Crystal, Space group, System, Method, Remark, Result, expt.
NaGaCr2O8, C2/m, -, r2SCAN, -, ρ_calc 3.43 g/cm^3; energy above the lowest-energy combination of other phases -32 meV atom⁻¹; cohesive energy per atom 4.73 eV/atom, -
orthorhombic CsSmMnSe3, #63, -, PBE, 4f moments left out, largest site-resolved magnetic moment 3.92 μ_B; saturation magnetisation μ_0M_s 0.00 T; energy gain of the FM state over the most stable alternative spin configuration -103 meV per magnetic atom, -
hexagonal Li2BeTeBr2, #186, -, HSE06, -, calculated bandgap 4.03 eV, -
EuLuN2, P4/mmm, -, r2SCAN, -, total magnetic moment per atom 1.50 μB per atom, -
LaCrIrO6, P312, -, r2SCAN+U, -, largest site-resolved magnetic moment 2.22 μ_B; saturation magnetisation μ_0M_s 0.00 T; energy gain of the FM state over the most stable alternative spin configuration -206 meV per magnetic atom, -
tetragonal HfZrPd, #129, -, r2SCAN, -, calculated bandgap 0.00 eV, -
hexagonal LaAuSn, #186, -, r2SCAN, -, formation energy -0.96 eV/atom, -
orthorhombic Be3(BO3)F3, #36, -, "PBEsol, harmonic", -, "lowest non-acoustic phonon frequency at Γ using the PBEsol functional (negative values denote imaginary modes) 66 1/cm; highest zone-centre vibrational frequency in PBEsol neglecting LO–TO splitting 1394 1/cm; lowest phonon frequency at cell-doubling q-points (PBEsol, negative if imaginary) 29 1/cm; GGA-PBEsol frequency of the leading phonon instability (negative, 0 if absent) 0 1/cm; maximum phonon frequency (PBEsol) 1400 1/cm; PBEsol mean phonon frequency ⟨ω⟩ 571 1/cm", -
kusachiite (Bi2CuO4), -, -, r2SCAN+rVV10, -, total magnetic moment per atom 0.00 μB per atom, -
KNaSi8, P21/c, -, r2SCAN+rVV10, -, shear modulus of elasticity 17 GPa; Young's modulus 43 GPa, -
B1 CaTe, -, start: HSE06, GW (G0W0 from HSE06), -, calculated bandgap 3.22 eV, optical gap 4.1 eV
β-SnF2, P212121, -, r2SCAN+rVV10, -, K0 20 GPa, "SnF2 (monoclinic, C2/c): bulk modulus 17.19 GPa (single crystal, 293 K, adiabatic, Hill average of single-crystal constants, ultrasonic pulse)"
monoclinic Na2NiCoO4, #10, -, r2SCAN, -, formation energy -1.49 eV/atom, -
cubic RbB6H, #221, -, r2SCAN, -, ρ_calc 3.01 g/cm^3; energy above the lowest-energy combination of other phases 530 meV atom⁻¹; cohesive energy per atom 4.62 eV/atom, -
monoclinic Li3(CN2)(N3), #8, -, r2SCAN, -, total magnetic moment per atom 0.00 μB per atom, -
cubic Sc5Mg3Rh2Cd2, #216, -, PBEsol, -, formation energy -0.45 eV/atom, -